DFT results

VZrS3Te (space group P3m1) / rVV10 (remark: without LO-TO splitting) / highest zone-center phonon 339 cm⁻¹
rhombohedral barium titanate, ε_[11-20] = +1%, uniaxial / r2SCAN (remark: without LO-TO splitting) / highest zone-center phonon 527 cm⁻¹; vs expt.: unstrained BaTiO3 (R3m): highest zone-centre phonon 522 cm⁻¹ (single crystal, Raman scattering)